Simulation summary

| crystal | space group | case | method | calculated minimum direct energy gap [eV] | expt. |
|---|---|---|---|---|---|
| W3MoO12 | Cm | +1.2% uniaxial strain along [100] | HSE06@PBE | 2.931 | - |
| zinc sulfide ZnS | #156 | - | DFT-r2SCAN | 2.728 | ZnS (sphalerite, F-43m): band gap 3.54 eV (298 K) |
| vacancy-ordered double perovskite Cs2TeI6 | - | - | DFT-PBE | 1.709 | - |
| WZ AlAs | - | -3% biaxial strain in the (10-10) plane, other dimensions held | PBE0 | 3.116 | unstrained AlAs (zincblende, F-43m): smallest direct gap 3.02 eV (300 K) |
| ordered Hf0.5Zr0.5O2 | #115 | +2% biaxial strain in the (001) plane | GW (G₀W₀@PBE) | 5.547 | - |
| monoclinic HfO2 | - | -2% uniaxial strain along [010] | HSE06@PBE | 5.970 | unstrained HfO2 (monoclinic, P21/c): smallest direct gap 5.61 eV (powder, 300 K, diffuse reflectance) |
| 8H-SiC | #186 | +1% uniaxial strain along [1-100] | GLLB-SC | 4.053 | unstrained SiC (3C, F-43m): smallest direct gap 6.0 eV (298 K) |
| Al7P3As2Sb2 | R3m | - | B3LYP | 1.900 | - |
| ordered InSe0.75S0.25 | #160 | at 4 GPa | PBE+D3(BJ) | 0.469 | - |
| ordered Hf0.5Ti0.5O2 | #47 | +2% biaxial strain in the (001) plane | DFT-PBEsol | 1.875 | - |
| HfZr2GeO8 | Cm | - | SCAN | 4.424 | - |
| ordered SnS0.5Se1.5 | #156 | +2% biaxial strain in the (0001) plane, other dimensions held | HSE06@PBE | 1.318 | - |
| ordered Si0.5Sn0.5 | #186 | -1% uniaxial strain along [1-100] | GW (G₀W₀@PBE) | 0.594 | - |
| tetragonal LaOF | #129 | - | DFT-PBE | 4.733 | - |
| ordered Cd0.8Hg0.2Se0.4Te0.6 | #44 | - | PW91 | 0.151 | - |
| tantalum oxide Ta2O5 | #65 | -3% uniaxial strain along [100] | DFT-PBE | 2.891 | unstrained Ta2O5 (Amm2): band gap 4.0 eV (powder, diffuse reflectance) |